hybrid DFT (HSE06) run on ZnGa2Te4 (P-42m) finished: cell parameter a = 5.945 Å, length of lattice vector c = 6.081 Å, theoretical density = 5.527 g/cm^3, ⟨dNN⟩ = 2.651 Å [experimental value: ZnGa2Te4 (defect chalcopyrite, I-4): density = 5.67 g/cm³ (structure type marked uncertain)]
DFT (r2SCAN) run on tetragonal yttrium dicarbide finished: cell parameter a = 3.676 Å, length of lattice vector c = 6.184 Å, theoretical density = 4.487 g/cm^3, ⟨dNN⟩ = 1.677 Å, shortest Y nearest-neighbour distance = 2.445 Å, maximum distance from Y to its first-shell neighbors = 2.679 Å [experimental value: a = 3.663, c = 6.171 Å (tetragonal), density = 4.58 g/cm³ (X-ray density)]
DFT (r2SCAN) run on SrCaRh4Sn4 (Cmmm), -1.5% uniaxial strain along [001] finished: cell parameter a = 6.248 Å, lattice constant b = 11.48 Å, length of lattice vector c = 6.138 Å, theoretical density = 7.648 g/cm^3, ⟨dNN⟩ = 2.753 Å, shortest Sn nearest-neighbour distance = 2.587 Å
DFT (r2SCAN) run on monoclinic ordered Cd0.2Hg0.8Se0.6Te0.4 (Cm, No. 8) finished: cell parameter a = 14.87 Å, lattice constant b = 4.495 Å, length of lattice vector c = 10.96 Å, theoretical density = 7.361 g/cm^3, ⟨dNN⟩ = 2.700 Å, cell angle beta (conventional cell) = 119.9 deg
DFT (r2SCAN) run on MgYAu2Zn2 (P-3m1) finished: cell parameter a = 4.462 Å, length of lattice vector c = 6.577 Å, theoretical density = 9.341 g/cm^3, ⟨dNN⟩ = 2.728 Å
hybrid DFT (HSE06) run on β-cuprous mercuric iodide finished: cell parameter a = 6.177 Å, length of lattice vector c = 12.62 Å, theoretical density = 5.761 g/cm^3, ⟨dNN⟩ = 2.672 Å [experimental value: a = 6.09 Å (β (low-temperature, tetragonal), X-ray diffraction), density = 6.116 g/cm³ (tetragonal (red))]
DFT (r2SCAN) run on hexagonal Cu3Sn (P6_3/mmc, No. 194), -1% biaxial strain in the (0001) plane finished: cell parameter a = 5.481 Å, length of lattice vector c = 4.277 Å, theoretical density = 9.232 g/cm^3, ⟨dNN⟩ = 2.602 Å, shortest Cu nearest-neighbour distance = 2.562 Å, maximum distance from Cu to its first-shell neighbors = 2.919 Å [experimental value: unstrained Cu3Sn (orthorhombic Cu3Ti type, Pmmn): density = 8.9 g/cm³]
hybrid DFT (HSE06) run on orthorhombic tantalum(V) oxide (Cmmm, No. 65) finished: cell parameter a = 3.836 Å, lattice constant b = 13.02 Å, length of lattice vector c = 3.849 Å, theoretical density = 7.634 g/cm^3, ⟨dNN⟩ = 1.931 Å, shortest O nearest-neighbour distance = 1.897 Å [experimental value: Ta2O5 (phase not stated): density = 8.2 g/cm³ (printed as specific gravity)]
DFT (r2SCAN) run on cubic lithium zinc phosphide (F-43m, No. 216), at 12 GPa finished: cell parameter a = 5.460 Å, theoretical density = 4.214 g/cm^3, ⟨dNN⟩ = 2.364 Å, shortest Li nearest-neighbour distance = 2.364 Å, maximum distance from Li to its first-shell neighbors = 2.364 Å, dilatation ΔV/V = -12.21 % [experimental value: LiZnP (antifluorite type, F-43m) at ambient pressure: a = 5.78 Å]
DFT (r2SCAN) run on hexagonal zinc telluride (P6_3mc, No. 186) finished: cell parameter a = 4.313 Å, length of lattice vector c = 7.096 Å, theoretical density = 5.606 g/cm^3, ⟨dNN⟩ = 2.647 Å, shortest Zn nearest-neighbour distance = 2.647 Å, maximum distance from Zn to its first-shell neighbors = 2.651 Å [experimental value: a = 4.27, c = 6.99 Å (diffraction); ZnTe (cubic, F-43m): density = 5.72 g/cm³ (298 K)]
HSE06+D3 run on tetragonal CHN (I4mm, No. 107), at 3 GPa finished: cell parameter a = 3.940 Å, length of lattice vector c = 4.164 Å, theoretical density = 1.389 g/cm^3, ⟨dNN⟩ = 1.104 Å, shortest C nearest-neighbour distance = 1.083 Å, maximum distance from C to its first-shell neighbors = 1.148 Å [experimental value: CHN (phase I (tetragonal, high-temperature), I4mm) at ambient pressure: a = 4.63, c = 4.34 Å (diffraction)]
r2SCAN+D3(BJ) run on orthorhombic carbon dioxide (Pnma, No. 62), at 1 GPa finished: cell parameter a = 8.816 Å, lattice constant b = 4.958 Å, length of lattice vector c = 3.542 Å, theoretical density = 1.889 g/cm^3, ⟨dNN⟩ = 1.160 Å, shortest O nearest-neighbour distance = 1.160 Å [experimental value: CO2 (dry ice, Pa-3) at ambient pressure: density = 1.563 g/cm³]